First-principles data

PtTe (R-3m), +1% biaxial strain in the (0001) plane by rev-vdW-DF2 → lattice constant a 4.026 Å, lattice constant c 19.95 Å, density 11.48 g/cm³, mean distance to the nearest neighbour 2.630 Å, shortest distance from Te to its first shell of neighbours 2.630 Å, longest distance from Te to its first shell of neighbours 2.630 Å; vs experimental value: unstrained PtTe (ZrCl-type rhombohedral, R-3m): a = 3.961, c = 19.815 Å (200 K, hexagonal setting, single crystal x-ray diffraction)
TiMo (#12), uniaxial [001] strain of +2.25% by LDA → lattice constant a 9.893 Å, lattice constant b 3.076 Å, lattice constant c 6.474 Å, density 7.808 g/cm³, mean distance to the nearest neighbour 2.638 Å, shortest distance from Ti to its first shell of neighbours 2.628 Å
SnWTe4 (#187) by rev-vdW-DF2 → lattice constant a 3.622 Å, lattice constant c 14.95 Å, density 7.947 g/cm³, mean distance to the nearest neighbour 2.921 Å, shortest distance from W to its first shell of neighbours 2.756 Å, longest distance from W to its first shell of neighbours 2.756 Å
312 MAX phase Ti3C2Ge, -2.4% (0001) biaxial strain by PBE → lattice constant a 3.022 Å, lattice constant c 18.14 Å, density 5.559 g/cm³, mean distance to the nearest neighbour 2.200 Å, shortest distance from C to its first shell of neighbours 2.069 Å, longest distance from C to its first shell of neighbours 2.172 Å; vs experimental value: unstrained Ti3C2Ge (P63/mmc): a = 3.09, c = 17.764 Å (powder X-ray diffraction), density 5.55 g/cm³ (theoretical density from lattice parameters)
Sr2NCl (R-3m), -1.5% biaxial strain in the (0001) plane by PBE → lattice constant a 3.856 Å, lattice constant c 21.51 Å, density 4.041 g/cm³, mean distance to the nearest neighbour 2.744 Å, shortest distance from N to its first shell of neighbours 2.610 Å, longest distance from N to its first shell of neighbours 2.610 Å; vs experimental value: unstrained Sr2NCl (R-3m): a = 3.889, c = 20.898 Å (diffraction)
InGa2B3N6 (#156), at 4.5 GPa by PBE → lattice constant a 2.933 Å, lattice constant c 14.83 Å, density 5.575 g/cm³, mean distance to the nearest neighbour 1.684 Å, shortest distance from In to its first shell of neighbours 2.037 Å, longest distance from In to its first shell of neighbours 2.102 Å
Ba3SrNb2O9 (#194) by PBE → lattice constant a 6.068 Å, lattice constant c 16.01 Å, density 5.396 g/cm³, mean distance to the nearest neighbour 2.172 Å, shortest distance from Ba to its first shell of neighbours 2.755 Å, longest distance from Ba to its first shell of neighbours 3.060 Å; vs experimental value: a = 6.064, c = 15.38 Å (diffraction)
TiGe2TaO6 (#225) by PBEsol → lattice constant a 7.833 Å, density 6.498 g/cm³, mean distance to the nearest neighbour 2.111 Å, shortest distance from Ta to its first shell of neighbours 1.973 Å, longest distance from Ta to its first shell of neighbours 1.973 Å
Rb2AgBiCl6 (P4/mmm), at 2 GPa by PBE → lattice constant a 5.326 Å, lattice constant c 10.85 Å, density 3.779 g/cm³, mean distance to the nearest neighbour 2.798 Å, shortest distance from Cl to its first shell of neighbours 2.650 Å, longest distance from Cl to its first shell of neighbours 2.663 Å
Ag2PbGeSe4 (#82) by PBE → lattice constant a 6.137 Å, lattice constant c 12.60 Å, density 5.678 g/cm³, mean distance to the nearest neighbour 2.558 Å
SrTa4V2O16 (Amm2) by PBE+U → lattice constant a 3.832 Å, lattice constant b 10.23 Å, lattice constant c 14.78 Å
VReSe4 (P-6m2), at 3 GPa by rev-vdW-DF2 → lattice constant a 3.265 Å, lattice constant c 12.05 Å, density 8.253 g/cm³, mean distance to the nearest neighbour 2.494 Å, shortest distance from V to its first shell of neighbours 2.460 Å, longest distance from V to its first shell of neighbours 2.460 Å
Mn2VCr3O8 (C2/m) by PBE+U → lattice constant a 10.52 Å, lattice constant b 6.103 Å, lattice constant c 6.101 Å, β of the conventional cell 125.3 °
Ni (Im-3m) by PBE → lattice constant a 2.801 Å, density 8.872 g/cm³, mean distance to the nearest neighbour 2.426 Å; vs experimental value: Ni (Fm-3m): density 8.9 g/cm³ (fibre); Ni (bcc, Im-3m): a = 2.82 Å (film, for GaAs(001), epitaxial on GaAs(001), grown at 170 K)
Cd5ZnS5Se (#3) by PBEsol → lattice constant a 5.792 Å, lattice constant b 5.794 Å, lattice constant c 9.157 Å, density 4.936 g/cm³, mean distance to the nearest neighbour 2.455 Å, β of the conventional cell 108.4 °
CuPt-ordered InGaAs2 (R3m), +0.5% biaxial strain in the (0001) plane by PBE → lattice constant a 4.242 Å, lattice constant c 20.68 Å, density 5.169 g/cm³, mean distance to the nearest neighbour 2.542 Å, shortest distance from Ga to its first shell of neighbours 2.484 Å, longest distance from Ga to its first shell of neighbours 2.566 Å